Simulation summary

r2SCAN+U run on MnTi2GeO6 (space group P-3) finished: volume = 12.8 Å³ per atom
optB86b-vdW run on BiAlO3 (space group Cm) finished: volume = 11.9 Å³ per atom
r²SCAN run on Mn6Pd7Al5 (space group P-62m) finished: volume = 14.9 Å³ per atom
r2SCAN+rVV10 run on BiAl2O5 (space group Pmc2_1) finished: volume = 10.6 Å³ per atom
r²SCAN run on Li2Zn3P2H2 (space group Pmm2) finished: volume = 18.5 Å³ per atom
r²SCAN run on HfMoCo4Al2 (space group P4/mmm) finished: volume = 13.1 Å³ per atom
r2SCAN+U run on Bi2Fe4O9 (space group Pbam) finished: volume = 13.7 Å³ per atom [observed: volume = 13.34 Å³/atom (diffraction)]
r²SCAN run on W3Ru3Cd (space group Cm) finished: volume = 15.7 Å³ per atom